Simulation summary

formula; symmetry; system; method; remark; result; experiment
Ca2LaAl9; C2/m; neutral La interstitial, 36-atom cell; optB88-vdW; -; density of states within about 0.4 eV of the Fermi energy 0.440 states/eV per atom; -
rhombohedral Sr₂In₃GaO₈; R3̄m; -; MACE-MPA-0 (machine-learned potential); -; ΔH_f -2.12 eV per atom; -
skippenite (Bi₂Se₂Te); -; substitutional Ta impurity at the Bi site (TaBi), 1 in 14; r2SCAN+rVV10; -; substitution energy E_sub 0.71 eV; -
tetragonal TaV₃Mn₂Os₂; I4mm; -; RPA@r2SCAN; -; mixing energy relative to Ta₂MnOs and V₂MnOs in the P4/mmm structure 16.66 meV/atom; -
orthorhombic RhAg₅Au₃; Imm2; -; r2SCAN; -; "density of states within about 0.4 eV of the Fermi energy 0.458 states/eV per atom; mixing energy relative to RhAu₈ and RhAg₈ in the I4/mmm structure -53.06 meV/atom"; -
InS; P-1; -; HSE06+D3; doubtful: it relaxed to a cell whose proportions differ from the given one's by over 8%; atomic volume 25.1 Å³ per atom; InS (Pnnm): volume = 23.29 Å³/atom (diffraction)
orthorhombic AuCu₂Sn; Amm2; -; SCAN; -; density of states within about 0.4 eV of the Fermi energy 0.267 states/eV per atom; -
orthorhombic NbFeGe; Pnma; (010) face, 9.5 Å film; HSE12s; doubtful: it includes the strain energy of another functional's geometry; specific surface energy -1.53 J/m²; -
cubic Mg₂VO₄; Fd3̄m; substitutional Pt impurity at the vanadium site (Pt_V), 1 in 4; r2SCAN; -; "density of states within about 0.4 eV of the Fermi energy 0.206 states/eV per atom; spin polarisation in the vicinity of the Fermi level 21.81 %; net spin magnetization integrated over the cell 4.935 μ_B; maximum local spin moment 1.479 μ_B"; -
CaPd4Ga6; P-6m2; -; optB88-vdW; -; density of states within about 0.4 eV of the Fermi energy 0.345 states/eV per atom; -
monoclinic Ti₃Co₂Ni; C2/c; -; r2SCAN; -; "average bond length from Co to its 11 closest atoms 2.642 angstrom; average bond length from Ni to its 11 closest atoms 2.621 angstrom"; -
ZrTeS4; C2/m; sheet, 2 layers; LDA; -; m_h* (harmonic average over directions) 0.216 m₀; -
InGaSe3; Cmc21; sheet, 2 layers; N12; -; conduction band minimum below the vacuum level 4.70 eV; -
ZrTi3V2C6; C2/m; (100) surface, 13.7 Å film; r2SCAN; -; workfunction 4.24 eV; -
tetragonal BaGaSbF; P4/nmm; (100) face, 4.8 Å film; PBEsol; -; workfunction 3.65 eV; -
BaMnCoP₂; -; (100) slab, about 8 Å thick, with Cu for the outermost Mn; PBEsol+DMFT; -; "largest lasting magnetic moment of any d shell in the paramagnetic regime 0.843 μ_B; highest instantaneous on-site magnetic moment of the d electrons 2.121 μ_B; mass enhancement m*/m 1.470"; -
orthorhombic Zr₃NiO; Cmcm; -; r2SCAN; -; ΔH_f -1.43 eV per atom; -
monoclinic Y₃Pd₈Cu; Cm; neutral Pd vacancy (VPd) (site 2 of 4), 36-atom cell, from the pure elements; optB88-vdW; doubtful: it includes the strain energy of another functional's geometry; ΔE_f 1.44 eV; -
tetragonal Ta₃WRu₂; P4/mmm; (101) face, 9.0 Å film; GAM; -; density of states within about 0.2 eV of the Fermi energy 0.873 states/eV per atom; -
LiNbO2; P63/mmc; Pt substituting for Nb, 1 in 8; r2SCAN-L; -; computed energy gap between occupied and unoccupied states 0.037 eV; -
tetragonal PbB₂Se₄; I422; (100) face, 14.8 Å film; r2SCAN+rVV10; -; ionization potential (IP) 5.75 eV; -
cubic Ti₂MnFe; Fm3̄m; -; r2SCAN+rVV10; -; "density of states within about 0.4 eV of the Fermi energy 0.719 states/eV per atom; spin polarisation in the vicinity of the Fermi level -62.02 %; maximum local spin moment 0.943 μ_B"; -
monoclinic Sn₂SSe₃; P2/m; -; r2SCAN+D3(BJ); doubtful; electron effective mass 0.56 m₀; -
hexagonal Nb₃MnS₆; P6₃22; substitutional Cd impurity at the Mn site (CdMn), 1 in 4; r2SCAN; -; substitution energy E_sub 1.12 eV; -